Calculated properties

PBE+SOC predicts that a sheet of V2MoReS8 has a WF of 5.79 eV.
r²SCAN+D3(BJ) predicts that Bi4Sb4TeSe11 (Pm, #6) (remark: doubtful: it includes the strain energy of another functional's geometry) has a ΔHf of -0.35 eV atom⁻¹.
GLLB-SC gives a nanosheet of WMoS2Se2 (Cm, #8) (1 layer thick) a theoretical direct gap Eg,dir of 2.151 eV. Experiment gives WMoS2Se2 (alloy, P63/mmc) an optical gap of 1.74 eV (nanostructure, UV-Vis absorbance).
PBE+D3(BJ) predicts that V substituting for Mo in MoWS4 (P-6m2) (1 in 4) has a unit-cell parameter a of 3.157 Å, a lattice constant c of 11.93 Å, a mean dopant–neighbour distance over the 6 closest atoms of 2.348 Å and a change in cell volume per atom of -1.066 %.